compound; symmetry; case; theory; remark; theoretical electronic band gap [eV]; experiment
PbSi2N4; P21/m, no. 11; -; GFN1-xTB (tight binding); -; 0.99; -
Mg2GeSiO6; R3; -3.6% biaxial strain in the (0001) plane; r²SCAN+D3(BJ); -; 6.13; -
TaIr; P4/mmm; -; DFT (r2SCAN); -; 0.00; -
Zn5S4Se; R3m; -; revTPSS; -; 1.82; -
ordered GaP0.5As0.5; Pmn21, no. 31; [010] axis strained by +2.4%, remaining dimensions unchanged; HSE06@PBE; -; 1.69; unstrained GaP0.5As0.5 (alloy, F-43m): band gap = 2.0 eV (300 K)
zinc blende ZnS; -; -; GW (G₀W₀@PBE); -; 3.13; band gap = 3.6 eV (β, 0 K)
rutile-type ZrO2; -; (001) biaxial strain, ε = -1.5%; DFT (PBEsol); -; 3.62; ZrO2 (phase not stated): band gap = 5.8 eV (gate oxide)
B4AlNP4; R3m; -; hybrid DFT (HSE06); -; 1.87; -
PbGeSi4N8; Pm; -; GFN1-xTB (tight binding); -; 2.07; -
KAgTa2O6; R32, no. 155; -; DFT (PBEsol); -; 2.06; -
SnReS4; -; isolated sheet; DFT (r2SCAN); -; 0.00; -
α-quartz SiO2; P3221, no. 154; -; GW (G₀W₀@PBE); -; 8.83; band gap = 9.0 eV (quartz, approximate)
MgSnO2; P4/nmm, no. 129; -; DFT (LDA); -; 1.75; -
Al2InGa3N6; P31m; -; HSE06@PBE; -; 3.35; -
kochkarite (PbBi4Te7); -; [11-20] axis strained by +2.4%, remaining dimensions unchanged; revPBE+D3; -; 0.29; unstrained PbBi4Te7 (P-3m1): band gap = 0.2 eV
WC-type HfS; P-6m2, no. 187; -; DFT (r2SCAN); -; 0.00; -
Sn3GeO8; Immm; -; DFT (PBEsol); -; 0.89; -
PbCdS2; R-3m, no. 166; lattice parameters set to PbCdSe2 values; hybrid DFT (HSE06); -; 1.63; -
Pd3Zn3SnGe; Pm; -; rSCAN; -; 0.00; -
Al4Se3S; P3m1; -1% biaxial strain in the (0001) plane; hybrid DFT (HSE06); -; 2.02; -
Al2GaP2As; Imm2, no. 44; -; DFT (PBE); -; 1.45; -
BaPdO2; P4/mmm, no. 123; -; revTPSS; -; 0.00; -
Y2O3; R-3c, no. 167; -; DFT (PBEsol); -; 4.37; Y2O3 (Ia-3): band gap = 5.6 eV (approximate)
ScAlO3; R32; +1.5% biaxial strain in the (10-10) plane; GW (G₀W₀@PBE); -; 6.89; -
GaAlNSb; R3m, no. 160; at a pressure of 8 GPa; DFT (PBEsol); -; 0.00; -
MgBeO2; P3m1; +1% uniaxial strain along [1-100]; HSE06@PBE; -; 6.28; -
Ba2ZnSb2; Ibam, no. 72; -; mBJ; -; 0.82; -
ordered W0.25Mo0.75N; P2/m, no. 10; -; DFT (PBE); -; 0.00; -
Ru4GeSi3; P21; -; hybrid DFT (HSE06); doubtful: the step to a band edge, which was taken from another method's bands, may not hold here; 0.59; -
GeBi4Te7; P-3m1, no. 164; -; HSE06@PBE; -; 0.66; band gap = 0.22 eV (0 K)
LaYO3; P3m1, no. 156; uniaxial strain ε = +3% along [11-20]; HSE06@PBE; -; 5.86; -
Hf3P2S3; P-62m, no. 189; (0001) biaxial strain, ε = +1%; DFT (PBE); -; 0.00; -